Computed values

With HSE12s, we obtain for Mg2PtPd in I4/mmm, No. 139 a calculated E_gap of 0.0 eV.

With mBJ, we obtain for BeCd2O3 in Imm2, No. 44 ((001) plane strained biaxially by -2.4%, remaining dimensions unchanged) a calculated E_gap of 2.2 eV.

With hybrid DFT (HSE06), we obtain for Al3PAs2 in Imm2 (at 8 GPa) a calculated E_gap of 2.0 eV.

With hybrid DFT (HSE06), we obtain for BaTeSe2 in P4mm, No. 99 (biaxially strained by -1% in the (001) plane) a calculated E_gap of 0.0 eV.

Calculations on K2AsF5 in I4mm with GW (G₀W₀@LDA) yield a calculated E_gap of 8.3 eV.

With DFT (r2SCAN), we obtain for ZrO2 in Pbca, No. 61 a calculated E_gap of 4.4 eV. Measurements on ZrO2 (P21/c) find a band gap of 5.5 eV.

Calculations on ordered InP0.4As0.6 in Cm, No. 8 (P = 3 GPa) with r2SCAN0 yield a calculated E_gap of 1.9 eV. Experiment gives InP0.4As0.6 (alloy, F-43m) a band gap of 0.79 eV (film, 77 K, photoluminescence).

Calculations on In3Al2As3P2 in Cm, No. 8 with optB86b-vdW yield a calculated E_gap of 0.8 eV.

With DFT (LDA), we obtain for V2Al in Cmcm, No. 63 (P = 9 GPa) a calculated E_gap of 0.0 eV.

Calculations on LuNbS4 in C2/c, No. 15 with hybrid DFT (HSE06) yield a calculated E_gap of 0.8 eV.

With revTPSS, we obtain for TaCu3Al2 in P4/mmm, No. 123 a calculated E_gap of 0.0 eV.

Calculations on Sc2Fe3Ir in R-3m, No. 166 with DFT (PBEsol) yield a calculated E_gap of 0.0 eV.